vdW-DF-cx gives CaNb2O6 (Pbcn) a formation energy per atom of -2.98 eV atom⁻¹. When it is measured, the formation enthalpy is -2675.2 kJ/mol (298 K).
MS2 gives cubic LaTi2Al20 (Fd-3m) a formation energy per atom of -0.26 eV atom⁻¹.
DFT-HSE06 predicts that NaCl-type ThN has a formation energy per atom of -1.63 eV atom⁻¹. In experiments on it, the formation enthalpy is -93.5 kcal/mol (single crystal, 298 K).
DFT (LDA) gives B4 ZnO a formation energy per atom of -1.68 eV atom⁻¹. Experimentally, it has a formation enthalpy of -348.3 kJ/mol (zincite, 298 K).
optB88-vdW predicts that C15 ScIr2 has a formation energy per atom of -0.79 eV atom⁻¹. In experiments on it, the formation enthalpy is -198.9 kJ/mol, or -0.6872 eV/atom (powder, direct synthesis calorimetry).
HSE06+D3 gives kesterite Cu2ZnGeS4 (I-4) a formation energy per atom of -0.58 eV atom⁻¹.
DFT-r2SCAN gives orthorhombic Fe4O5 (Cmcm) a formation energy per atom of -1.50 eV atom⁻¹.
DFT-HSE06 predicts that zircon-type ErPO4 has a formation energy per atom of -3.21 eV atom⁻¹. Measurements on it find a formation enthalpy of -1985 kJ/mol (powder, 298 K, oxide-melt drop solution calorimetry).
OFR2 predicts that C15 ZrCr2 (Fd-3m) has a formation energy per atom of 0.01 eV atom⁻¹.
r2SCAN+D3 predicts that CeRu4Sb12 (Im-3) has a formation energy per atom of -0.41 eV atom⁻¹.
DFT-r2SCAN gives orthorhombic LaNiC2 (Amm2) a formation energy per atom of -0.34 eV atom⁻¹.
vdW-DF3-opt2 gives orthorhombic CsHoZnTe3 (Cmcm) a formation energy per atom of -1.10 eV atom⁻¹.